{"formula": "Y3C2", "sg": "#166", "xc": "MACE-MPA-0 (machine-learned potential)", "softest optical mode frequency at q = 0 (negative if unstable) [1/cm]": 72.27}
{"formula": "LaFe2Pb", "sg": "#194", "xc": "r2SCAN", "remark": "doubtful", "softest optical mode frequency at q = 0 (negative if unstable) [1/cm]": -51.69}
{"formula": "CaGe3Te4", "sg": "#6", "xc": "MACE-MPA-0 (machine-learned potential)", "softest optical mode frequency at q = 0 (negative if unstable) [1/cm]": 27.44}
{"formula": "Pb2ZrO4", "sg": "#139", "xc": "vdW-DF", "softest optical mode frequency at q = 0 (negative if unstable) [1/cm]": -90.00}
{"formula": "AlGaN2", "sg": "P3m1", "case": "+1.2% uniaxial strain along [0001]", "xc": "PBEsol", "softest optical mode frequency at q = 0 (negative if unstable) [1/cm]": 180.5, "mean electronic dielectric constant ε_∞": 5.161, "orientationally averaged refractive index in the long-wavelength limit": 2.272, "refractive index difference n_e − n_o": 0.049, "lab value": "Al0.5Ga0.5N (alloy, P63mc): electronic permittivity 4.4 (film, in the basal plane, infrared ellipsometry)"}
{"formula": "Sn4Si3", "sg": "R3m", "xc": "PET-OMat-S (machine-learned potential)", "softest optical mode frequency at q = 0 (negative if unstable) [1/cm]": 22.27}
{"formula": "NiV2Se6", "sg": "#12", "xc": "rVV10", "softest optical mode frequency at q = 0 (negative if unstable) [1/cm]": 63.04}
{"formula": "Cd2Pb", "sg": "Fm-3m", "xc": "PET-OMat-S (machine-learned potential)", "softest optical mode frequency at q = 0 (negative if unstable) [1/cm]": 55.93}
{"formula": "Sr2CuO2I", "sg": "#166", "xc": "r2SCAN", "softest optical mode frequency at q = 0 (negative if unstable) [1/cm]": 53.77}
{"formula": "Cu3BiTe4", "sg": "P-43m", "xc": "MACE-MPA-0 (machine-learned potential)", "softest optical mode frequency at q = 0 (negative if unstable) [1/cm]": 35.81}
{"formula": "SrAgTeCl", "sg": "#129", "xc": "PET-OMat-S (machine-learned potential)", "softest optical mode frequency at q = 0 (negative if unstable) [1/cm]": 24.36}
{"formula": "TaPdHg2", "sg": "P4/mmm", "xc": "PET-OMat-S (machine-learned potential)", "softest optical mode frequency at q = 0 (negative if unstable) [1/cm]": -51.07}
{"formula": "Rb2FeSe2O6", "sg": "#166", "xc": "MACE-MPA-0 (machine-learned potential)", "softest optical mode frequency at q = 0 (negative if unstable) [1/cm]": 58.16}
{"formula": "antiperovskite Ba3SnO", "sg": "#221", "case": "+1.5% strain applied along the [001] axis", "xc": "MACE-MPA-0 (machine-learned potential)", "softest optical mode frequency at q = 0 (negative if unstable) [1/cm]": 41.96}
{"formula": "SrAgO2", "sg": "Cmmm", "xc": "MACE-MPA-0 (machine-learned potential)", "softest optical mode frequency at q = 0 (negative if unstable) [1/cm]": 49.98}
{"formula": "MgAg2Sn", "sg": "#123", "xc": "HISS", "softest optical mode frequency at q = 0 (negative if unstable) [1/cm]": 75.08}
{"formula": "In2CaGe", "sg": "#225", "xc": "vdW-DF-C09", "softest optical mode frequency at q = 0 (negative if unstable) [1/cm]": 91.54}
{"formula": "Co5PbGe", "sg": "#123", "xc": "HSEsol", "remark": "doubtful", "softest optical mode frequency at q = 0 (negative if unstable) [1/cm]": -366.4}
{"formula": "UNi2In", "sg": "Fm-3m", "case": "+3.6% biaxial strain in the (001) plane", "xc": "r2SCAN", "remark": "doubtful", "softest optical mode frequency at q = 0 (negative if unstable) [1/cm]": -74.10}
{"formula": "C2H8IN", "sg": "#12", "case": "at p = 1.5 GPa", "xc": "rVV10", "softest optical mode frequency at q = 0 (negative if unstable) [1/cm]": 40.79}
{"formula": "IrNi8", "sg": "#139", "xc": "PBEsol", "softest optical mode frequency at q = 0 (negative if unstable) [1/cm]": 146.9}
{"formula": "titanium monoselenide", "sg": "#194", "case": "keeping the TiPo lattice", "xc": "r2SCAN", "softest optical mode frequency at q = 0 (negative if unstable) [1/cm]": -65.56}
{"formula": "AgCuCoSn", "sg": "#47", "case": "[010], [100] shear strain component = +4.5%", "xc": "HSE06", "softest optical mode frequency at q = 0 (negative if unstable) [1/cm]": 71.08}
{"formula": "BaCaFeN2", "sg": "#12", "xc": "PET-OMat-S (machine-learned potential)", "softest optical mode frequency at q = 0 (negative if unstable) [1/cm]": 82.52}
{"formula": "Hf3ZrO8", "sg": "#121", "case": "biaxial ε_∥ = -1%, (001) plane", "xc": "PBEsol", "softest optical mode frequency at q = 0 (negative if unstable) [1/cm]": 71.81, "mean electronic dielectric constant ε_∞": 5.276, "orientationally averaged refractive index in the long-wavelength limit": 2.297, "refractive index difference n_e − n_o": -0.093}
{"formula": "BiSb5Te9", "sg": "#156", "xc": "PET-OMAD-S+D3(BJ) (machine-learned potential)", "softest optical mode frequency at q = 0 (negative if unstable) [1/cm]": 23.08}
{"formula": "Ti6AlGaN2", "sg": "Amm2", "xc": "SevenNet-0 (machine-learned potential)", "softest optical mode frequency at q = 0 (negative if unstable) [1/cm]": 110.8}
{"formula": "WMn4", "sg": "#87", "xc": "MACE-MPA-0 (machine-learned potential)", "remark": "doubtful: it relaxed to a cell whose proportions differ from the given one's by over 8%", "softest optical mode frequency at q = 0 (negative if unstable) [1/cm]": 83.86}
{"formula": "Ba2RuCdN", "sg": "#123", "xc": "SevenNet-0 (machine-learned potential)", "softest optical mode frequency at q = 0 (negative if unstable) [1/cm]": 19.49}
{"formula": "Ag5SnSb", "sg": "P4/mmm", "xc": "SevenNet-0 (machine-learned potential)", "remark": "doubtful: it relaxed to a cell whose proportions differ from the given one's by over 8%", "softest optical mode frequency at q = 0 (negative if unstable) [1/cm]": 51.96}
{"formula": "Ga4AlAs5", "sg": "#82", "xc": "GFN1-xTB (tight binding)", "softest optical mode frequency at q = 0 (negative if unstable) [1/cm]": 72.94}
{"formula": "LaNa3S3", "sg": "#148", "xc": "PBEsol", "softest optical mode frequency at q = 0 (negative if unstable) [1/cm]": 83.42, "photon energy at which the absorption coefficient reaches 10 μm⁻¹ [eV]": 3.484, "optical reflectance for 589 nm light [%]": 16.97, "refractive index at 589 nm": 2.401, "k at 589 nm": 0.000, "refractive index at 193 nm": 1.912}